r²SCAN-L predicts that IrAl2 [Fm-3m] (+2% uniaxial strain parallel to [111]) has a mean atomic volume of 16.8 Å3/atom.
PBEsol predicts that Cd2SnSiAs4 [Fmm2] has a mean atomic volume of 25.9 Å3/atom.
PET-MAD-S 1.6 (machine-learned potential) gives CdZrN2 [P3m1] a mean atomic volume of 13.9 Å3/atom.
BEEF-vdW gives Y4AuZn [P4/mmm] (-1.2% (001) biaxial strain) a mean atomic volume of 26.4 Å3/atom.
HSE06 gives TlSrF3 [Pm-3m] (remark: doubtful: two programs disagree under PBEsol) a mean atomic volume of 21.4 Å3/atom.
rev-vdW-DF2 gives ZnSn3O4 [P4mm] a mean atomic volume of 17.6 Å3/atom.
PBEsol gives Co3Ni3Pt2 [Pmmm] a mean atomic volume of 11.7 Å3/atom.
PBEsol predicts that MgFeCl6 [R-3] (remark: doubtful) has a mean atomic volume of 20.1 Å3/atom.
r²SCAN predicts that LiTlTiF6 [P312] (+1.5% (0001) biaxial strain) has a mean atomic volume of 15.9 Å3/atom.
r²SCAN predicts that K2CdSnI6 [R3] (+2% (0001) biaxial strain) has a mean atomic volume of 43.4 Å3/atom.
LDA gives C6H8N3O5Re [P-1] a mean atomic volume of 8.9 Å3/atom. When it is measured, the volume is 10.56 Å³/atom (292 K, diffraction).
HSE06 gives Hg2Zn5S7 [I-4m2] (-1% (001) biaxial strain) a mean atomic volume of 21.4 Å3/atom.
GFN1-xTB (tight binding) predicts that GeSi2 [P-3m1] (-2.4% (0001) biaxial strain) has a mean atomic volume of 21.9 Å3/atom.
r²SCAN predicts that CsK2Cr3Te6 [C2/m] (AFM, alternating (001) planes) has a mean atomic volume of 31.0 Å3/atom.
CHGNet 0.3.0+D3(BJ) (machine-learned potential) gives C6H4ClNO [P21] (remark: doubtful: it relaxed to a cell whose proportions differ from the given one's by over 8%) a mean atomic volume of 10.9 Å3/atom.
optB88-vdW gives delta′-niobium(III) nitride [P63/mmc] a mean atomic volume of 10.9 Å3/atom. In experiments on it, the volume is 10.55 Å³/atom (diffraction).